AlB2-type zirconium diboride / r2SCAN / volume: 10.3 Å^3/atom; vs experimental value: volume 10.18 Å³/atom (diffraction)
barium metal-I / PET-OMAD-S (machine-learned potential) / volume: 58.2 Å^3/atom; vs experimental value: volume 63.44 Å³/atom (300 K, diffraction)
NaAlGe (P4/nmm) / optB88-vdW / volume: 21.7 Å^3/atom; vs experimental value: volume 21.46 Å³/atom (diffraction)
fluorite-type AuIn2, +1% uniaxial strain along [001] / r2SCAN / volume: 23.7 Å^3/atom; vs experimental value: unstrained AuIn2 (Fm-3m): volume 22.91 Å³/atom (diffraction)
w-BN (P63mc) / PET-OMat-S (machine-learned potential) / volume: 6.0 Å^3/atom; vs experimental value: BN (F-43m): volume 5.91 Å³/atom (diffraction)
B3 beryllium selenide, at 4 GPa / PBEsol / volume: 16.1 Å^3/atom
2H-zinc sulphide, at 7.5 GPa / PET-OMAD-S (machine-learned potential) / volume: 17.7 Å^3/atom; vs experimental value: ZnS (P63mc) at ambient pressure: volume 19.81 Å³/atom (diffraction)
ordered Zr0.75Ti0.25N (Pm-3m, #221) / LDA / volume: 11.1 Å^3/atom
stishovite (silicon dioxide) (P4_2/mnm, #136) / AM05 / volume: 7.9 Å^3/atom; vs experimental value: volume 7.77 Å³/atom (diffraction)
NaGe2 (P-3m1, #164) / PET-OMAD-S (machine-learned potential) / volume: 23.4 Å^3/atom
L12 YIn3, +1% biaxial strain in the (001) plane / r2SCAN / volume: 24.9 Å^3/atom; vs experimental value: unstrained YIn3 (Pm-3m): volume 24.33 Å³/atom (diffraction)
TaGa3 (Pm-3m, #221) / rSCAN / volume: 15.8 Å^3/atom; vs experimental value: TaGa3 (I4/mmm): volume 16.05 Å³/atom (diffraction)